Calculated properties

| Crystal | Space group | Case | Functional | Remark | Result | measured |
|---|---|---|---|---|---|---|
| Sn2SiGeC4 | P-4m2, #115 | 2/2 superlattice | WC | - | atomic volume 13.4 Å³ per atom | - |
| TiWSe4 | P-6m2, #187 | - | GFN1-xTB (tight binding) | doubtful: it relaxed to a cell whose proportions differ from the given one's by over 8% | atomic volume 18.8 Å³ per atom | - |
| ZrHfO4 | Cmmm | - | SevenNet-l3i5 (machine-learned potential) | - | atomic volume 13.0 Å³ per atom | - |
| MnCo3 | Pmm2, #25 | - | PET-OMat-S (machine-learned potential) | - | modulus of rigidity (Hill average) 103.2 GPa; Young's modulus (Voigt–Reuss–Hill average) 249.9 GPa; ω_max(Γ) of the simulation cell 250.8 1/cm | - |
| CsCl-type CsBr | Pm-3m | - | GGA-PBE | - | calculated bandgap energy 4.25 eV | band gap = 7.18 eV |
| CoNiSi2Ge2 | P4/mmm, #123 | 2/2 superlattice | AM05 | - | electronic DOS in a window of about ±0.4 eV centered on the Fermi energy 0.311 states/eV per atom | - |
| alpha-beryllium dichloride | Ibam, #72 | - | r2SCAN+rVV10 | - | atomic volume 21.6 Å³ per atom | volume = 22.58 Å³/atom (diffraction) |
| Li2NbBiO6 | R-3, #148 | 1/1 superlattice | GGA-PBEsol | - | calculated bandgap energy 1.26 eV | - |
| KLaTi2O6 | P4/mmm, #123 | - | MACE-MPA-0 (machine-learned potential) | - | enthalpy of formation -3.20 eV atom⁻¹ | - |
| Na2TaNbO6 | R3, #146 | - | GGA-PBE | - | atomic volume 12.3 Å³ per atom | - |
| MgCdPbZnTe4 | Cm, #8 | 1/1 superlattice | GGA-PBE | - | average distance between Cd and its 4 nearest neighbours 2.878 angstrom; average distance between Pb and its 4 nearest neighbours 3.128 angstrom | - |
| In6N2P2SbAs | P3m1, #156 | 1/1 superlattice | GGA-PBE | - | atomic volume 24.6 Å³ per atom | - |
| WGeSi | I4mm, #107 | - | LDA | - | cell parameter a 3.241 angstrom; length of lattice vector c 7.967 angstrom; calculated density 11.29 g/cc; mean nearest-neighbour (NN) spacing 2.613 angstrom; average distance between W and its 10 nearest neighbours 2.646 angstrom | - |
| AlGaP2 | P-4m2, #115 | 3/3 superlattice | GGA-PBE | - | electron band mass 0.36 m_e | - |
| Ta2SiS2 | - | 2D form, two monolayers in the same orientation, sulfur above tantalum | LDA | - | WF 5.35 eV | - |
| Y2Al2SiGe | Amm2, #38 | 1/1 superlattice | GGA-PBE | - | atomic volume 20.1 Å³ per atom | - |
| Rb2Li2SeS | P4mm, #99 | 1/1 superlattice | PET-OMat-S (machine-learned potential) | - | enthalpy of formation -1.19 eV atom⁻¹ | - |
| Sb2SeTe2 | - | 2D form, two monolayers in the same orientation, tellurium above selenium | HSE06@PBE | - | calculated min. direct gap 0.741 eV | - |
| WMoS4 | P-6m2, #187 | - | GGA-PBE | - | electron band mass 0.56 m_e | - |
| PdFePtNi | Pmmm, #47 | - | EAM (force field) | - | atomic volume 12.9 Å³ per atom | - |
| SiGeC6 | P-4m2, #115 | 1/1 superlattice | PET-MAD-S 1.6 (machine-learned potential) | - | modulus of rigidity (Hill average) 251.4 GPa; Young's modulus (Voigt–Reuss–Hill average) 582.3 GPa; C11 601.9 GPa; C12 43.78 GPa; C13 152.9 GPa; C33 678.6 GPa | - |
| BaSrZn2N2F2 | P2_1/m, #11 | 2/2 superlattice | GGA-PBE | - | hole effective mass m_h* harmonically averaged over directions 0.818 m_e | - |
| BaSrPt2As2 | P-3m1, #164 | - | GGA-PBE | doubtful: it includes the strain energy of another functional's geometry | enthalpy of formation -0.97 eV atom⁻¹ | - |
| PtNiSiGe | P2_1, #4 | 2/2 superlattice | GGA-PBE | doubtful: it includes the strain energy of another functional's geometry | enthalpy of formation -0.42 eV atom⁻¹ | - |